Simulation summary

Within PBE+D3(BJ), the (100) surface of In5P3As2 (I-4m2) (8.4 Å film) (remark: doubtful: it includes the strain energy of another functional's geometry) is found to have an E_surf of 0.74 J/m2.
Within EAM (force field), CuCo3 (Pm-3m) is found to have an average volume per atom of 11.3 Å3/atom.
monoclinic BiBaO3 (C2/m) was studied in r2SCAN, where its calculated band gap equals 0.29 eV.
A neutral Co-on-Pd antisite (Co_Pd) in PdCo2 (Immm) (Co-rich case, periodic cell with 27 atoms) was studied in PBEsol, where its defect formation energy equals 0.21 eV.
BiSn4Ga2Au4Sb (P-42m) was studied in PBE (remark: doubtful: it includes the strain energy of another functional's geometry), where its formation energy from the elements equals -0.06 eV/atom.
Within r2SCAN, B replacing C (B_C) (site 1 of 2) in ordered Si2.5Ge0.5C2 (Imm2) (dopant: B, 12.5%) is found to have an electronic density of states near the Fermi level (within about 0.4 eV) of 0.035 states/eV per atom.
Within HSE03, ordered Mg0.75Zn0.25O (P4/mmm) (biaxially strained by +1.6% in the (001) plane) is found to have a calculated width of the largest electronic gap close to EF of 3.460 eV and a calculated energy gap between occupied and unoccupied states of 3.460 eV.
Within r²SCAN+D3(BJ), a two-dimensional (2D) nanosheet of rhombohedral BiI3 (1L nanosheet) is found to have a mean NN distance of 3.094 Å, a thickness t measured between outermost atomic centres of 3.626 Å and a unit cell dimension a of 7.608 Å.
SnLi2Pb (Fm-3m) was studied in PBEsol, where its formation energy from the elements equals -0.33 eV/atom.
Within PBEsol, GaAlO3 (Cm) is found to have a calculated band gap of 3.18 eV. Experiment gives GaAlO3 (alloy, R-3c) a band gap of 6.45 eV (film, XPS energy-loss onset).
Within HSE06@PBE, the pyrite-type CdS2(001) surface (Pa-3) (15.7 Å thin film) is found to have a calculated Eg (direct) of 2.424 eV.
The (100) surface of matlockite-type BaFCl (P4/nmm) (4.4 Å film) was studied in vdW-DF-cx, where its calculated band gap equals 6.28 eV.
the TiGeO4(010) surface (Cmmm) (6.4 Å thin film) was studied in HSE06, where its calculated band gap equals 3.37 eV.
Within PBEsol, C replacing N (C_N) (next to 2 Ge and 2 Si) in ordered Ge1.5Si1.5N4 (R-3m) (dopant: C, 12.5%) (remark: doubtful: the moment doesn't fit the electron count, so bands are partly filled on this k-mesh) is found to have a calculated width of the largest electronic gap close to EF of 1.214 eV and a calculated energy gap between occupied and unoccupied states of 0.000 eV.
Ga replacing Si (Ga_Si) in WSiC2 (R3m) (1-in-7 replacement) was studied in PBEsol, where its electronic density of states near the Fermi level (within about 0.4 eV) equals 0.373 states/eV per atom.
SnAl4SiO10 (Amm2) was studied in PBEsol, where its density ρ equals 4.241 g/cm^3, its mean NN distance equals 1.831 Å, its unit cell dimension a equals 9.647 Å, its lattice parameter b equals 3.582 Å, its c-axis length equals 9.399 Å and its mean interatomic distance between silicon and its 6 nearest neighbouring atoms equals 1.823 Å.